DFT results

Q: What does PET-OMAD-S (machine-learned potential) give for GaAlO3 [C2/c] ((001) plane strained biaxially by +1.6%, remaining dimensions unchanged)?
A: The strain energy E_s is 6.648 meV per atom and the ⟨σ_∥⟩ (tension positive) is 6.453 GPa.

Q: What does rVV10 give for C4H4N8O2 [P2_1/c] (external pressure of 1.5 GPa)?
A: The V/N is 9.3 Å³ per atom.
Experimentally, C4H4N8O2 (P21/c) at ambient pressure has a volume of 10.03 Å³/atom (153 K, diffraction).